First-principles data

crystal, space group, case, experimental value, functional, remark, result
Ge3Sn3N8, P-6, -, -, LDA, -, V/N 13.7 A^3/atom
Cd2HgSTe2, Imm2, "(010) surface, 4.5 Å film", -, PBEsol, -, electron affinity χ 4.11 eV
BaTiO3, Pm, "neutral V_{O} center (next to 2 Ti), -1% biaxial strain in the (001) plane, 30-atom supercell", -, PBEsol, "doubtful: the moment doesn't fit the electron count, so bands are partly filled on this k-mesh", net magnetic moment of the simulation cell (spin only) 1.418 μB; maximum local spin moment 0.257 μB
SnGe, P-3m1, "neutral V_{Sn} center (next to 4 Ge), supercell of 32 atoms", -, SCAN, -, density of states N(E) averaged over approximately E_F ± 0.4 eV 0.175 states/eV per atom
CrTaO4, Cmmm, "neutral Cr_{Ta} center, -3% biaxial strain in the (001) plane ({001} in the parent tetragonal cell), 24-atom supercell", -, PBE, -, computed electronic gap between occupied and empty levels 0.000 eV
SnGeH, -, "freestanding sheet, F substitution at the outermost H sites", -, LDA, -, work function φ 7.02 eV
Pd, -, "(10-10) surface slab, approximately 9 Å thick", -, PBEsol, -, work function φ 5.30 eV
rock-salt TaC, Fm-3m, "(110) facet, d_slab = 11.0 Å", -, r²SCAN, -, density of states N(E) averaged over approximately E_F ± 0.2 eV 0.342 states/eV per atom
TaNbO5, Pmn2_1, "(100) facet, d_slab = 5.8 Å", -, PBEsol, doubtful: it includes the strain energy of another functional's geometry, surface formation energy 0.79 J/m²
TlBi, F-43m, "(110) surface, 5.0 Å film", -, PBE, -, E_vac − E_VBM 4.26 eV
Na2Mg2SbP, Cm, -, -, PBEsol, -, longitudinal wave velocity of the polycrystalline aggregate 4.083 km/s; polycrystalline shear wave velocity 2.373 km/s; Debye temperature derived from elastic moduli 258.6 K
NiSi, Pmmn, "(001) facet, d_slab = 9.4 Å", -, RPBE, -, density of states N(E) averaged over approximately E_F ± 0.2 eV 0.509 states/eV per atom
RbBSe3, P21/c, "(010) surface, 6.1 Å film", -, revPBE+D3(BJ), -, computed electronic band gap 1.88 eV
ZnNi2O4, Fd-3m, -, -, SevenNet-0 (machine-learned potential), -, V/N 10.3 A^3/atom
TiNbSi4, F222, "(110) facet, d_slab = 6.3 Å", -, PBE, -, surface formation energy 2.36 J/m²
m-ZrO2, -, "neutral V_{O} center (4-fold site), O-rich environment, 24 atoms per supercell", -, SevenNet-l3i5 (machine-learned potential), -, E_f 6.43 eV
Li3Bi, P6_3/mmc, "(0001) facet, d_slab = 12.7 Å", -, SCAN, doubtful: it includes the strain energy of another functional's geometry, surface formation energy 0.37 J/m²
Bi2Sb2STe5, P1, "neutral V_{Te} center (site 5 of 5), 30-atom simulation cell, with respect to the elemental phases", -, r2SCAN+rVV10, doubtful: it includes the strain energy of another functional's geometry, E_f 1.33 eV
Na14Mn2O9, P-3, "neutral Na vacancy (site 3 of 3), 25-atom cell, from the pure elements", -, SCAN, doubtful: it includes the strain energy of another functional's geometry, E_f 1.03 eV
TaMoSe4, Cm, "freestanding sheet, 2 monolayers", -, rev-vdW-DF2, -, density of states N(E) averaged over approximately E_F ± 0.2 eV 0.610 states/eV per atom
BaMn2P2, I4/mmm, "(101) facet, d_slab = 10.8 Å", -, PBEsol, -, work function φ 3.96 eV
galena (PbS), Fm-3m, -, "volume = 25.91 Å³/atom (150 K, diffraction)", SCAN, -, V/N 26.3 A^3/atom
TiTaW2, Cmm2, "(010) facet, d_slab = 4.5 Å", -, r²SCAN, -, density of states N(E) averaged over approximately E_F ± 0.2 eV 1.097 states/eV per atom
hexagonal MnFeP, P-62m, -, MnFeP (Pnma): ordered moment = 2.6 μB (for Mn), revTPSS, -, density of states N(E) averaged over approximately E_F ± 0.4 eV 0.526 states/eV per atom; spin polarization near the Fermi level -51.26 %; maximum local spin moment 2.939 μB
CoNiSi4, C2/m, "(100) facet, d_slab = 6.2 Å", -, PBE, -, work function φ 4.98 eV
Co2Pd, P-3m1, "(11-20) facet, d_slab = 5.1 Å", -, PBEsol, -, computed electronic band gap 0.00 eV
MgO, -, "neutral H_{i} center, Mg-rich environment, 54 atoms per supercell", -, MACE-MPA-0 (machine-learned potential), -, E_f 3.54 eV
TiCoNiSi6, I4mm, -, -, LDA, -, minimum optical phonon frequency ω_min at the Γ point (imaginary modes negative) 157.4 cm-1
In2AlGa3N6, Cm, -, -, PBE, -, hole effective mass (harmonic mean over directions) 0.354 mₑ; alloy formation enthalpy from the Cm parent compounds InGa2N3 and InAl2N3 0.121 meV atom⁻¹
BaMg2Zn2Si3, P-4m2, "neutral Si_{Mg} center, 32-atom simulation cell, with respect to the elemental phases", -, AM05, doubtful: it includes the strain energy of another functional's geometry, E_f 0.55 eV
SiGeO4, P21, -, -, r²SCAN, -, V/N 15.4 A^3/atom
Mo4S3Se2Te3, Cm, -, -, rev-vdW-DF2, -, computed largest E_g near the Fermi energy 0.516 eV; computed electronic gap between occupied and empty levels 0.516 eV